Q: What does HSE06@PBE give for Ga2CS [R3m, no. 160] (under uniaxial strain of +2% in the [0001] direction, other dimensions fixed)?
A: The calculated direct gap E_g,dir is 1.959 eV.

Q: What does GW (G0W0 from PBE) give for AlH3 (aluminum hydride) [R-3c, no. 167] (+2% [0001] uniaxial strain)?
A: The calculated direct gap E_g,dir is 4.176 eV.
As measured, unstrained AlH3 (R-3c) has an optical gap of 3.72 eV (powder, UV-vis diffuse reflectance absorption edge).

Q: What does DFT (LDA) give for Sn3Ge4C [P3m1] (-2.25% biaxial strain in the (10-10) plane, other dimensions held) (remark: doubtful)?
A: The density of states within about 0.2 eV of the Fermi energy is 0.089 states/eV per atom.

Q: What does PBE+D3 give for Ge3N4 (germanium nitride) [Fd-3m, no. 227] (lattice parameters set to Si3N4 values)?
A: The electron effective mass m* is 0.36 m_0.

Q: What does DFT (PBE) give for Ir3Ag2Cu [P3m1, no. 156]?
A: The ΔH_f is 0.20 eV per atom.

Q: What does SevenNet-0 (machine-learned potential) give for MnFeCo6 [P4/mmm, no. 123]?
A: The Hill-averaged shear modulus G_H is 55.75 GPa, the Young's modulus (Voigt–Reuss–Hill average) is 147.3 GPa, the elastic constant C11 is 164.9 GPa, the elastic constant C12 is 118.0 GPa, the elastic constant C13 is 121.0 GPa and the elastic constant C33 is 184.5 GPa.

Q: What does DFT (PBE) give for Zn4SSe2Te [P3m1, no. 156] (remark: doubtful: it includes the strain energy of another functional's geometry)?
A: The ΔH_f is -0.63 eV per atom.

Task: estimate the DFT (PBEsol) result for Ti4HfCN4 [R3m, no. 160].
Answer: calculated E_gap 0.00 eV

Q: What does PBE+D3(BJ) give for InTeI [P2_1/c, no. 14] (lattice parameters set to AuTeI values)?
A: The directionally averaged hole effective mass (harmonic mean) is 0.447 m_0.

Q: What does DFT (PBEsol) give for GaTaC2 [P6_3mc, no. 186]?
A: The ΔH_f is 0.32 eV per atom.

Q: What does HSE06@PBE give for a 2D form of WSe2 (tungsten diselenide)?
A: The ionization potential (IP) is 5.23 eV.

Q: What does DFT (PBE) give for LiCaGaAs2 [P3m1, no. 156] (-3.6% biaxial strain parallel to (0001), zero out-of-plane strain)?
A: The calculated E_gap is 0.00 eV.